LiTaO3 (Pnma) by r²SCAN → shear modulus μ 77 GPa, Young modulus 179 GPa; vs expt.: LiTaO3 (R3c): Young's modulus 200 GPa (approximate value); LiTaO3 (trigonal, R3c): shear modulus 92.02 GPa (298 K, Hill average of measured adiabatic single-crystal elastic constants)
tetragonal Ti$_{4}$VTe$_{4}$ (I4/m, No. 87) by r²SCAN+rVV10 → atomic volume 21 Å³/atom
monoclinic Fe$_{3}$InO$_{6}$ (Pc, No. 7) by HSE06 → ΔE$_{f}$ -1.7 eV/atom
orthorhombic NaLuGe (Pnma, No. 62) by r²SCAN → volumetric mass density 5.91 g/cm³, energy relative to competing phases 101 meV atom⁻¹, atomization energy per atom 3.57 eV/atom
monoclinic Ga$_{2}$Se$_{3}$ (C2/c, No. 15) by a learned potential, on a structure that the potential relaxed and DFT didn't → V$_{MLIP}$ (MLIP-relaxed geometry, not DFT-relaxed) 24.87 Å³/atom, ΔE$_{f}$ with both energy and relaxation from an ML potential instead of DFT -0.688 eV/atom, machine-learned force field energy above the hull of competing phases (MLFF-optimised geometry, not optimised by DFT) 60 meV atom⁻¹; vs expt.: Ga2Se3 (Cc): volume 24.56 Å³/atom (diffraction); Ga2Se3 (phase not stated): formation enthalpy -406 kJ/mol (298 K, emf cell)
perovskite ErMnO$_{3}$ by HSE06 → atomic volume 11 Å³/atom; vs expt.: ErMnO3 (P63cm): volume 12.32 Å³/atom (293 K, diffraction)
LiV7As8 (C2/m), (11-1) surface by r²SCAN → surface energy per unit area 1.3 J m-2
Ta3Ni2Ga (C2/m) by r²SCAN → ΔE$_{f}$ -0.3 eV/atom
monoclinic Pd$_{5}$Ge (C2/m, No. 12) by linear response in r²SCAN → r2SCAN electron-phonon coupling strength 0.21
orthorhombic V$_{3}$O$_{4}$ (Fdd2, No. 43) by r²SCANh → maximum on-site magnetic moment 1.80 μ_B, net magnetization 0.33 T, FM stabilisation energy against the most favourable competing order -120 meV per magnetic atom
rhombohedral Sc$_{6}$HfN$_{6}$ (R$\bar{3}$, No. 148) by r²SCAN → ΔE$_{f}$ -2.0 eV/atom
rhombohedral Y$_{2}$Mg$_{2}$O$_{5}$ (R$\bar{3}$m, No. 166) by r²SCAN → ΔE$_{f}$ -3.2 eV/atom
hexagonal Ti$_{2}$MnSb$_{3}$(10$\bar{1}$6) slab (P6$_{3}$/mmc, No. 194) by r²SCAN → E$_{vac}$ − E$_{F}$ 4.3 eV
HfMnZn2 (R-3m) by r²SCAN → net magnetization 0.0 μB per atom
B24C3O2 (Cm) by diffusion Monte Carlo on cohesion (with LDA's fixed nodes, against r²SCAN+rVV10) → ΔE$_{coh}$ (DMC − DFT) -0.27 eV/atom
orthorhombic ZrNiAg$_{2}$ (Cmcm, No. 63) by r²SCAN → calculated bandgap 0.0 eV
tetragonal Ba$_{2}$CuZrN$_{3}$ (P4/nmm, No. 129) by r²SCAN → calculated bandgap 0.4 eV
Zr3CoZn (P4/mmm) by r²SCAN → volumetric mass density 7.02 g/cm³, energy relative to competing phases 15 meV atom⁻¹, atomization energy per atom 4.90 eV/atom, density of states at the Fermi level 0.78 per eV per atom
BeInAl2SiN5 (P21), (301) surface by r²SCAN → surface energy per unit area 2.0 J m-2
triclinic TiRuS$_{3}$ (P$\bar{1}$, No. 2) by r²SCAN+rVV10 → atomic volume 17 Å³/atom
tetragonal Ba$_{2}$Mn$_{2}$Ni$_{8}$Be$_{5}$SiAs$_{4}$ (I4/mmm, No. 139) by r²SCAN → volumetric mass density 6.40 g/cm³, energy relative to competing phases 56 meV atom⁻¹, atomization energy per atom 4.37 eV/atom, density of states at the Fermi level 0.36 per eV per atom
tetragonal FeCoAl$_{4}$ (I4$_{1}$/amd, No. 141) by r²SCAN → shear modulus μ 102 GPa, Young modulus 250 GPa
Ca2ScS3 (P-3m1) by r²SCAN → net magnetization 0.0 μB per atom
Cs3MgInSn3 (P21/m) by r²SCANh → calculated bandgap 1.5 eV
cubic MnCo$_{2}$P (Fm$\bar{3}$m, No. 225) by r²SCAN → atomic volume 11 Å³/atom
tetragonal RbKMnV$_{2}$O$_{7}$ (P4$_{2}$/mnm, No. 136) by r²SCAN+U → ΔE$_{f}$ -2.4 eV/atom
ScAlSiO5 (P21/c) by r²SCAN → ΔE$_{f}$ -3.4 eV/atom
orthorhombic Co$_{2}$N (Cmmm, No. 65) by GGA-PBEsol → ΔE$_{f}$ 0.0 eV/atom
GeSbSe4 (C2/m) by r²SCAN+rVV10 → atomic volume 28 Å³/atom
trigonal InWO (P$\bar{3}$, No. 147) by r²SCAN → energy relative to competing phases 78 meV atom⁻¹, atomization energy per atom 5.38 eV/atom, density of states at the Fermi level 0.31 per eV per atom
trigonal ScTi$_{2}$C$_{2}$N (P3m1, No. 156) by r²SCAN → atomic volume 11 Å³/atom
trigonal CuSbSe$_{2}$ (P3m1, No. 156) by HSE06 → calculated bandgap 0.6 eV; vs expt.: CuSbSe2 (Pnma): band gap 1.04 eV (powder, diffuse reflectance)